Simulation summary

Calculations on RePt2Au2 (P-3m1) (face: (0 0 1)) with a learned potential, on slabs that it relaxed and DFT didn't yield a mean surface energy of the equilibrium shape, from slabs that a learned potential relaxed and DFT didn't of 1.74 J/m², a share of the equilibrium shape on its main form of face, from slabs that a learned potential relaxed and DFT didn't of 38 %, a flatness of the equilibrium shape, from slabs that a learned potential relaxed and DFT didn't of 1.58, an elongation of the equilibrium shape, from slabs that a learned potential relaxed and DFT didn't of 1, a sphericity of the equilibrium shape, from slabs that a learned potential relaxed and DFT didn't of 0.88 and a share of the equilibrium shape on {001}, from slabs that a learned potential relaxed and DFT didn't of 38 %. With DFT (r2SCAN), we obtain for SnRu6Mo12Se24 (P-1) a density of 6.74 g/cm³, an energy above competing phases of 44 meV/atom, a cohesive energy of 4.55 eV/atom and a states at Fermi level of 0.27 per eV per atom. Calculations on the Pt3Cd (001) surface (Pmma) with DFT-PBE yield a surface energy of 1.21 J/m². With DFT (r2SCAN), we obtain for U2SbAs3 (P-4m2) a largest atomic moment of 2.00 μB, a magnetisation of 0.00 T, a size of the spin polarisation at Fermi level of 0.0 % and a lead of parallel spins over the best other order of -22 meV per magnetic atom. With DFT (r2SCAN), we obtain for TcMn3Sb2 (P-4m2) a density of 7.75 g/cm³, a cohesive energy of 3.67 eV/atom and a states at Fermi level of 0.597 per eV per atom. Calculations on the RhGeP (100) surface (P21/c) with RPBE yield an adsorption energy of C by RPBE of 3.90 eV, an adsorption energy of CH3 by RPBE of 0.60 eV and an adsorption energy of C less that of CH3 by RPBE of 3.29 eV. Calculations on AcSBr (Pnma) with r2SCAN+rVV10 yield a volume of 28.5 Å³ per atom. Calculations on LiMgInF6 (P321) with r2SCAN+rVV10 yield a formation energy of -3.25 eV per atom. With RPBE, we obtain for the ThFeC2 (113) surface (Amm2) an adsorption energy of N by RPBE of -1.62 eV. Calculations on CoSi2/Si (type A, 1/3 B in plane 2, doping 3 × 10²⁰ cm⁻³) with DFT-PBE yield a work of separation of 2.69 J/m². With PBEsol, we obtain for MoS2: monolayer MoS2 with 1 Mo, 1 N and 2 O added, and 2 S removed, structure 503f42 an energy from the start of -0.99 eV. With DFT (r2SCAN), we obtain for Na2SrO2 (P-3m1) a formation energy of -1.99 eV per atom. In the lab, BaTeO3 (P21/m) shows an optical gap of 3.8 eV (from a Tauc plot for direct transitions, at an unstated temperature, by diffuse reflectance, on a powder). With vdW-DF3-opt2, we obtain for BaTeO3 (P21/m) a calculated band gap of 2.60 eV. With r2SCAN+D4, we obtain for TiSiTe (P4/nmm) a formation energy of -0.70 eV per atom. With r2SCAN+rVV10, we obtain for the MgAgAs-type LuAuSn (110) surface a surface energy of 1.61 J/m². Calculations on LiBiO3 (lithium bismuthate) (C2/m) with r2SCAN+rVV10 yield a density of 6.96 g/cm³ and a cohesive energy of 3.91 eV/atom. With PBEsol, we obtain for Si: silicon with 1 As and 1 B added, and 1 Si removed, in charge state +1, structure 64b2b4 an energy from the start of -0.18 eV. With r2SCAN+rVV10, we obtain for ScNbN2Br2 (P2/c) a net magnetic moment of 0.00 μB per atom. With r2SCAN+rVV10, we obtain for LaNi2Si2 (I4/mmm) a volume of 16.1 Å³ per atom. Calculations on CdGa5Te6 (Cm) with DFT (r2SCAN) yield a density of 5.32 g/cm³, a cohesive energy of 2.79 eV/atom and a states at Fermi level of 0.272 per eV per atom. Calculations on the La3Al2Ge2 (001) surface (Immm) with DFT-PBE yield a surface energy of 0.54 J/m². With DFT-PBEsol, we obtain for ⅔ F + ⅓ Cl on the Si face of 3C-SiC(111) at +1.7% strain (remark: counted from the hydrogen-terminated face) an added surface stress of -0.386 N/m. With DFT (r2SCAN), we obtain for Ba3Rh7B6 (F222) a formation energy of -0.52 eV per atom. With hybrid DFT (HSE06), we obtain for SrBeS2 (I-42d) a calculated band gap of 3.59 eV.